Compound & Symmetry & System & Method & Result & experimental value \\
\hline
Ta₂O₅ & Cmmm & -0.8% (001) biaxial strain & DFT-PBEsol & average volume per atom 14 Å^3/atom & unstrained Ta2O5 (Pmmm): volume = 12.73 Å³/atom (diffraction) \\
BaNi₂PAs & P4mm & - & DFT-PBE & lattice parameter a 3.966 Å; lattice parameter c 6.190 Å; density 6.152 g/cc; average nearest-neighbor distance ⟨dNN⟩ 2.521 Å; shortest Ba nearest-neighbour distance 3.331 Å; longest Ba bond length in the first coordination shell 3.966 Å & - \\
Li₂Pt & P6/mmm & - & DFT-PBEsol & average volume per atom 13 Å^3/atom & volume = 13.46 Å³/atom (diffraction) \\
Fe2Si3 & P-4c2 & +2.25% biaxial strain in the (001) plane & DFT-PBEsol & strain perpendicular to the (001) plane -1.556 % & - \\